DFT results

Q: What does revPBE give for the (100) surface of SiGe (Iba2) (6.8 Å film, hydrogen-capped)?
A: The calculated minimum vertical band gap is 0.892 eV.

In the lab, bulk Si (cubic, Fd-3m) shows a band gap of 1.12 eV (298 K).
Task: estimate the HSE06 result for the (111) face of diamond cubic silicon (12.6 Å thick hydrogen-passivated film).
Answer: calculated band-gap energy 1.6 eV

Q: What does PBE give for the (100) face of orthorhombic F<sub>4</sub>FeLi (Cmmm) (9.7 Å thick film) (remark: not the ground state)?
A: The nearest-neighbor distance averaged over all atoms is 1.884 Å, the slab thickness between the outermost nuclei is 9.172 Å and the separation of the closest pair of atoms is 1.730 Å.

Q: What does LDA give for cubic AuPt<sub>3</sub> (Pm-3m) (remark: doubtful: it includes the strain energy of another functional's geometry)?
A: The ΔH<sub>mix</sub> from the Fm-3m end members Pt and Au is 71.27 meV atom⁻¹.

Q: What does r²SCAN+D3(BJ) give for AgBiBa6N2 (P-6m2)?
A: The volume is 33 Å³ per atom.

Q: What does PET-OMAD-S (machine-learned potential) give for the Ge<sub>Si</sub> defect (next to 2 Si, 4 Ti and 3 Zr) in orthorhombic ordered Zr<sub>0.5</sub>Ti<sub>0.5</sub>Si (Pmn2<sub>1</sub>) (1 of 16 replaced)?
A: The substitutional energy is 0.3 eV.

Q: What does PBEsol give for As substituting for Ge in diamond-cubic Ge (Fd-3m) (1 in 32)?
A: The substitutional energy is 0.6 eV.

When InSe (layered, R3m) is measured, the electron affinity is 4.45 eV (few layers).
Task: estimate the r²SCAN+D3(BJ) result for a sheet of gamma-InSe (R3m) (1 layer).
Answer: conduction band minimum below the vacuum level 4.2 eV

Task: estimate the PET-OMAD-S (machine-learned potential) result for monoclinic Al<sub>5</sub>As<sub>3</sub>PSb (Cm).
Answer: Hill-averaged shear modulus G<sub>H</sub> 35.13 GPa, Hill-averaged Young's modulus 89.46 GPa, Voigt-Reuss-Hill Poisson ratio ν<sub>VRH</sub> 0.273, Vickers hardness H<sub>V</sub> from an empirical formula 5.305 GPa, longitudinal sound speed in the polycrystalline material 5.571 km s⁻¹ and aggregate shear-wave velocity V<sub>S</sub> 3.112 km s⁻¹

Task: estimate the PW91 result for tetragonal CoFeNi<sub>6</sub>Pd<sub>6</sub>V<sub>2</sub> (I-42m) (remark: doubtful: it includes the strain energy of another functional's geometry).
Answer: formation energy referenced to the P-4m2 phases of VFePd<sub>3</sub>Ni<sub>3</sub> and VCoPd<sub>3</sub>Ni<sub>3</sub> 1.955 meV atom⁻¹

Experiment gives bulk InSb (F-43m) a band gap of 0.16 eV.
Q: What does PBE give for the (100) face of β-Sn-type indium(III) antimonide (8.7 Å thick film)?
A: The calculated band-gap energy is 0.0 eV.

Task: estimate the r2SCAN result for the neutral V<sub>Sn</sub> defect in A15 niobium stannide (32-atom supercell, Sn-rich conditions).
Answer: E<sub>f</sub> 4.7 eV

Task: estimate the LDA result for the (010) face of orthorhombic As<sub>2</sub>Ga<sub>2</sub>In<sub>3</sub>P<sub>3</sub> (Imm2) (6.1 Å thick film) (remark: doubtful: the gap is so narrow that the bands may be crossed or inverted).
Answer: calculated minimum vertical band gap 0.609 eV

Task: estimate the r²SCAN+D3(BJ) result for an ultrathin sheet of trigonal antimony triiodide (1-layer).
Answer: electron effective mass m* 0.43 mₑ

Q: What does PBEsol give for the Ga<sub>Sn</sub> defect (site 1 of 2) in trigonal Sn<sub>3</sub>N<sub>4</sub> (tin(IV) nitride) (P31c) (1 of 12 replaced)?
A: The highest spin magnetic moment among all atomic sites is 0.219 μ_B.

Q: What does PET-OMat-S (machine-learned potential) give for the neutral V<sub>S</sub> defect in orthorhombic PdSSe (Pca2<sub>1</sub>) (24-atom supercell, elemental reference states) (remark: doubtful: it includes the strain energy of another functional's geometry)?
A: The E<sub>f</sub> is 1.5 eV.

In experiments on bulk BLi2Pt3 (P4332), the band gap is 0 eV (a metal, no gap).
Task: estimate the r²SCAN+rVV10 result for the (001) face of cubic BLi<sub>2</sub>Pt<sub>3</sub> (P4<sub>3</sub>32) (5.1 Å thick film).
Answer: calculated band-gap energy 0.0 eV

Task: estimate the PET-MAD-S 1.6 (machine-learned potential) result for cubic CsF<sub>6</sub>KPd (F-43m).
Answer: Hill-averaged shear modulus G<sub>H</sub> 5.79 GPa, Hill-averaged Young's modulus 15.84 GPa, highest zone-center phonon frequency of the computed cell 589.0 cm^-1, Voigt-Reuss-Hill Poisson ratio ν<sub>VRH</sub> 0.367, longitudinal sound speed in the polycrystalline material 2.628 km s⁻¹ and aggregate shear-wave velocity V<sub>S</sub> 1.203 km s⁻¹

Q: What does PET-OMat-S (machine-learned potential) give for rhombohedral InSeTeY (R3m)?
A: The formation energy per atom is -1.2 eV atom⁻¹.

Q: What does PBEsol give for the neutral V<sub>Si</sub> defect (site 1 of 2) in tetragonal HfO<sub>8</sub>Si<sub>2</sub>Zr (I-4m2) (36-atom supercell, elemental reference states)?
A: The E<sub>f</sub> is 15.3 eV.

Task: estimate the MACE-MPA-0+D3(BJ) (machine-learned potential) result for rhombohedral Cl<sub>18</sub>Ge<sub>2</sub>Pb<sub>3</sub>Si (R32).
Answer: volume 31 Å³ per atom

Q: What does PBE+D3(BJ) give for an ultrathin sheet of trigonal S<sub>2</sub>SeTi<sub>2</sub> (P-3m1) (1-layer)?
A: The vacuum work function is 4.6 eV.

Task: estimate the PBE+D3(BJ) result for orthorhombic MoSSe (Imm2).
Answer: harmonic mean of the directional hole effective masses 0.824 mₑ

Measurements on bulk GeO2 (hexagonal, quartz type, P3121) find a band gap of 6.6 eV.
Task: estimate the r2SCAN result for the (0001) face of alpha-quartz germanium oxide (9.4 Å thick film).
Answer: calculated minimum vertical band gap 3.564 eV